Computed values

ScSiY(100) slab in #139, thickness t = 8.3 Å | GGA-PBEsol | density of electronic states g(E) within roughly 0.2 eV on either side of the Fermi level: 1.412 states/eV per atom
S7Se4Sn2TeW4 in #1 | r²SCAN+rVV10 (remark: doubtful: it includes the strain energy of another functional's geometry) | energy relative to the composition-weighted average of W2SnS4Se2 and W2SnTe4Se2 in their Cm forms: 13.59 meV/atom
LuMnO3 in #62 | HSE | calculated energy separation between the highest filled and lowest empty states: 1.928 eV | maximum local spin moment: 3.493 μB; vs observed: ordered moment 3.37 μB (for Mn, 8 K, neutron powder diffraction)
Al4Cu3La2Zn in #115, neutral Al vacancy defect (Vac_Al) (site 3 of 3), relative to the pure elements, supercell of 30 atoms | r²SCAN | formation energy E_f: 1.88 eV